DFT results

Calculations on Ni2RuCu (space group P4/mmm) with r2SCAN yield a plasma frequency of 5.54 eV, a rms Fermi velocity of 4.24 ×10⁵ m/s, a resistivity times mean free path of 7.76 ×10⁻¹⁶ Ω m², a lowest plasma frequency of 4.28 eV, a highest plasma frequency of 6.07 eV and a resistivity times mean free path along best axis of 6.50 ×10⁻¹⁶ Ω m².

Calculations on Ba2MnScSe5 (space group Cmc2_1) with r2SCAN+rVV10 yield a nearest neighbours (Mn–Se) of 2.39 Å, a nearest neighbours (Sc–Se) of 2.59 Å and a nearest neighbours (Ba–Se) of 3.22 Å.

Calculations on Ag2HfCl6 (space group P-31m) with r2SCAN+rVV10 shifted to the HSE06 gap yield a refractive index at long wavelengths of 1.90, an electronic permittivity of 3.60, a refractive index at 589 nm of 1.94, a birefringence at long wavelengths of 0.057, a birefringence at 589 nm of 0.066 and a Abbe number of 28.

Calculations on Rb2H(BH4) (space group Imm2) with HSE06 yield a calculated band gap of 4.84 eV.

In experiments on BaIrO3 (Pm-3m), the volume is 13.79 Å³/atom (diffraction). Calculations on BaIrO3 (space group C2/c) with r2SCAN yield a volume of 13.7 Å³/atom.

Calculations on TaV2Sn (space group P4/mmm) with r2SCAN yield a states at Fermi level with spin-orbit coupling of 0.77 per eV per atom.

With r2SCAN, we obtain for La2Rh4Ge3As (space group P-4m2) a states at the Fermi level of 0.47 per eV per atom.

Calculations on MgCo4O8 (space group C2/m) with r2SCAN+U yield a volume of 10.1 Å³/atom.

Calculations on CsK2Sb2Br9 (space group P-3m1) with r2SCAN+rVV10 yield an electrons per atom (filled shells, Sb 5p) of 2.2, an electrons per atom (filled shells, Br 4p) of 5.5 and a band centre from the valence band top (filled shells, Br 4p) of -2.56 eV.

Calculations on RbBCl3 (space group Pnnm) with r2SCAN+rVV10 yield a mean Bader charge (Rb) of 0.88 e, a mean Bader charge (B) of 1.35 e and a mean Bader charge (Cl) of -0.74 e.

With r2SCAN+U, we obtain for Sr3CrSb2O9 (space group P-3m1) a resistivity times mean free path along worst axis of 72.9 ×10⁻¹⁶ Ω m² and a spin polarisation of current of 11 %.

Calculations on Rb2Mg3HgF12 (space group R-3m) with r2SCAN yield a quadrupole coupling size (Mg) of 12.4 MHz and a highest NQR line (Mg) of 3.66 MHz.

Calculations on SrMn(SeO4)2 (space group R-3) with r2SCAN+U yield a magnetisation of 0.37 T.

With r2SCAN, we obtain for Sc4Se2S (space group Cmmm) a shear modulus of 43.5 GPa, a Young's modulus of 110 GPa, a Poisson ratio of 0.26, a density of 4.14 g/cm³, a hydrostatic bulk modulus of 77.5 GPa and a universal anisotropy index of 0.92.

With r2SCAN+rVV10, we obtain for Tl2USb2S6 (space group P-1) an electron density of states mass of 11 m_e, an effective density of conduction states at 300 K of 9.4e+20 per cm³, a distance to the next conduction band of its spin of 0.10 eV, a hole mass of 23 m_e, a hole density of states mass of 13 m_e and an effective density of valence states at 300 K of 1.1e+21 per cm³.

With r2SCAN, we obtain for Y6WO12 (space group R-3) a field gradient Vzz (Y) of -13.5 ×10²¹ V/m², a field gradient's asymmetry (Y) of 0.39, a field gradient Vzz (W) of 15.8 ×10²¹ V/m² and a field gradient's asymmetry (W) of 0.00.